La2Sb (I4/mmm): calculated and measured properties

Lattice constant a: experiment: 4.629 Å (diffraction); 4.626 Å (powder, 298 K, X-ray diffraction) | calculated: DFT-PBE 4.653 Å; DFT-PBEsol 4.572 Å; DFT (LDA) 4.521 Å; DFT-r2SCAN 4.655 Å
Volume: experiment: 32.32 Å³/atom (diffraction) | calculated: WC 32.03 Å³/atom; PW91 33.46 Å³/atom; r2SCAN+rVV10 32.49 Å³/atom; PET-MAD-S 1.6 (machine-learned potential) 32.83 Å³/atom; SevenNet-0 (machine-learned potential) 32.88 Å³/atom; MACE-MPA-0 (machine-learned potential) 32.86 Å³/atom; revTPSS 31.97 Å³/atom; PET-OMat-S (machine-learned potential) 32.93 Å³/atom; DFT-PBE 32.94 Å³/atom; DFT-PBEsol 31.38 Å³/atom; DFT-r2SCAN 33.03 Å³/atom; vdW-DF2 36.43 Å³/atom; PET-OMAD-S (machine-learned potential) 31.71 Å³/atom
Formation energy: experiment: -293.8 kJ/mol, or -1.015 eV/atom (formation enthalpy, 300 K, direct-reaction isoperibol calorimetry) | calculated: SevenNet-0 (machine-learned potential) -0.919 eV/atom; MACE-MPA-0 (machine-learned potential) -0.917 eV/atom; PET-MAD-S 1.6 (machine-learned potential) -1.062 eV/atom; r2SCAN+rVV10 -1.091 eV/atom; PET-OMat-S (machine-learned potential) -0.904 eV/atom; DFT-PBEsol -0.928 eV/atom; WC -0.911 eV/atom; DFT-r2SCAN -1.081 eV/atom; DFT-PBE -0.906 eV/atom; revTPSS -0.969 eV/atom; vdW-DF2 -0.792 eV/atom; PET-OMAD-S (machine-learned potential) -0.906 eV/atom
Density: experiment: 6.87 g/cm³ (298 K, X-ray density) | calculated: DFT-PBE 6.72 g/cm³; DFT-PBEsol 7.048 g/cm³; DFT-r2SCAN 6.696 g/cm³; r2SCAN+rVV10 6.81 g/cm³
Band gap: experiment: 0 eV (a metal, no gap) | calculated: DFT-PBEsol 0.00 eV; DFT-PBE 0.00 eV; PBEsol+SOC 0.00 eV; SCAN 0.00 eV; revTPSS 0.00 eV; DFT-HSE06 0.00 eV; DFT-r2SCAN 0.00 eV; r2SCAN+rVV10 0.00 eV; PW91 0.00 eV; AM05 0.00 eV; revPBE 0.00 eV; vdW-DF2 0.00 eV; DFT (LDA) 0.00 eV; LDA (VWN) 0.00 eV
Lattice constant c: experiment: 18.06 Å (powder, 298 K, X-ray diffraction) | calculated: DFT-PBEsol 18.01 Å; DFT-PBE 18.22 Å; DFT-r2SCAN 18.3 Å; DFT (LDA) 17.94 Å